First-principles data

tetragonal YRuSi [P4/nmm, no. 129] was studied in r²SCAN, where its out-of-plane (c-axis) ρλ product equals 17.07 10⁻¹⁶ Ω m².
Within r²SCAN+D3(BJ), monoclinic Hf2PtSe3Te3 [Cm, no. 8] (uniaxially strained by -2% along [010]) is found to have an a of 14.59 angstrom, a lattice parameter b of 3.792 angstrom, a c lattice constant of 9.074 angstrom, a density of 8.131 g/cm³, a mean NN distance of 2.645 angstrom and a minimum first-shell distance around Te of 2.687 angstrom.
Within r²SCAN, rhombohedral SnGeSSe [R3m, no. 160] (external pressure of 1 GPa) is found to have an a of 3.975 angstrom, a c lattice constant of 20.88 angstrom, a density of 5.272 g/cm³, a mean NN distance of 2.680 angstrom, a minimum first-shell distance around Ge of 2.659 angstrom and a longest Ge–neighbour distance in the first coordination sphere of 2.995 angstrom.
Within GGA-PBEsol, tetragonal Ba5Bi2O2 [P4/mmm, no. 123] is found to have a C44 of 15.82 GPa and a ν_VRH of 0.325.
Within r²SCAN, spinel cadmium indium oxide is found to have a frequency of the lowest Γ-point optical mode (negative values denote imaginary frequencies) of 86.52 cm⁻¹, a mean κ_lat (T = 300 K) of 16.51 W m-1 K-1 and an orientation-averaged phonon thermal conductivity at 300 K for isotopically pure material of 16.65 W m-1 K-1.
Within GGA-PBEsol, orthorhombic Ti3Ta2NbMo3Al3 [Cmm2, no. 35] is found to have a mean density of states in a window of roughly ±0.4 eV centred on E_F of 0.562 states/eV per atom, a G_H of 78.93 GPa, an aggregate Young's modulus Y (VRH) of 204.7 GPa, a max. Γ phonon freq. (computed cell) of 328.5 cm⁻¹, an energy relative to the composition-weighted average of TiNbMoAl and TiTaMoAl in their P4mm forms of 0.237 meV per atom and a ν_VRH of 0.296.
Within HSE, orthorhombic Be2CdS2Se [Cmc21, no. 36] is found to have a calculated minimum direct band gap of 3.721 eV.
Within SG4, orthorhombic Zr6Ta3Ir2Rh [Cmmm, no. 65] (+2.25% (100) biaxial strain) is found to have a calculated VBM–CBM gap of 0.0 eV.
TaP [Pnma] was studied in GAM (remark: doubtful: it relaxed to a cell whose proportions differ from the given one's by over 8%), where its cell volume per atom equals 14 Å³ per atom.
Within HSE, rhombohedral Au2CuSn [R3m, no. 160] is found to have a mean density of states in a window of roughly ±0.2 eV centred on E_F of 0.268 states/eV per atom, a mean Fermi speed of 12.11 10⁵ m/s, a G_H of 8.95 GPa, an aggregate Young's modulus Y (VRH) of 25.99 GPa, a C11 of 120.3 GPa and a C12 of 85.39 GPa.
tetragonal ZrTaRu2 [P4/mmm, no. 123] was studied in GGA-PBEsol, where its mean density of states in a window of roughly ±0.2 eV centred on E_F equals 0.819 states/eV per atom, its mean Fermi speed equals 3.795 10⁵ m/s, its G_H equals 68.16 GPa, its aggregate Young's modulus Y (VRH) equals 185.8 GPa, its C11 equals 366.3 GPa and its C12 equals 143.3 GPa.
hexagonal ScAgGa [P-6m2, no. 187] was studied in PET-MAD-S 1.6 (machine-learned potential), where its G_H equals 45.12 GPa, its aggregate Young's modulus Y (VRH) equals 115.3 GPa, its C11 equals 183.5 GPa, its C12 equals 75.75 GPa, its C13 equals 43.30 GPa and its C33 equals 116.0 GPa.
Within optB88-vdW, tetragonal CaMgSe2 [P4/mmm, no. 123] (-1% (100) biaxial strain) is found to have a cell volume per atom of 24 Å³ per atom.
orthorhombic NiAgC4N4 [Cmcm, no. 63] was studied in rVV10, where its max. Γ phonon freq. (computed cell) equals 2179 cm⁻¹ and its largest atomic spin magnetic moment equals 0.513 μ_B.
wurtzite indium monoarsenide (uniaxially strained by +0.8% along [0001]) was studied in GGA-PBEsol, where its frequency of the lowest Γ-point optical mode (negative values denote imaginary frequencies) equals 39.11 cm⁻¹.
open-framework elemental silicon (Si24) (+0.5% (010) biaxial strain) was studied in GGA-PBEsol, where its energy relative to the unstrained structure equals 0.534 meV per atom and its mean biaxial stress (tension positive) equals 0.837 GPa.
rhombohedral SrBaAsCl [R3m, no. 160] was studied in DD-r²SCANH, where its calculated VBM–CBM gap equals 2.3 eV.
Within r²SCAN, trigonal SrMgAg2In2 [P-3m1, no. 164] (+1.5% [1-100]/[0001] shear strain) (remark: without LO-TO splitting) is found to have an ω_max(Γ) of 187 cm⁻¹.
monoclinic Na2SnCl5F [Cm, no. 8] was studied in GGA-PBEsol, where its average electron effective mass equals 0.59 m0.
W2AgCuAl8 [P312] was studied in MS-B86bl, where its cell volume per atom equals 15 Å³ per atom.
As measured, Mg2SiO4 (Pnma) has a volume of 10.36 Å³/atom (295 K, diffraction). Within r²SCAN, orthorhombic dimagnesium silicate [Fddd, no. 70] is found to have a cell volume per atom of 10 Å³ per atom.
Within GGA-PBEsol, CrB-type niobium monoboride [Cmcm, no. 63] (-1.6% (001) biaxial strain) is found to have a mean density of states in a window of roughly ±0.2 eV centred on E_F of 0.226 states/eV per atom, a mean Fermi speed of 6.088 10⁵ m/s, an energy relative to the unstrained structure of 11.20 meV per atom and a mean biaxial stress (tension positive) of -10.30 GPa.
tetragonal PdRu7Si4 [I-42m, no. 121] was studied in PET-OMat-S (machine-learned potential), where its C44 equals 24.09 GPa, its ν_VRH equals 0.411, its polycrystalline longitudinal sound velocity equals 5.538 km s⁻¹, its transverse sound velocity v_t of the polycrystalline aggregate equals 2.155 km s⁻¹ and its θ_D from elastic constants equals 295.3 K.
KRbMg3GeP4 [P2] (+1.2% uniaxial strain along [001]) was studied in RS-DDH, where its calculated VBM–CBM gap equals 1.9 eV.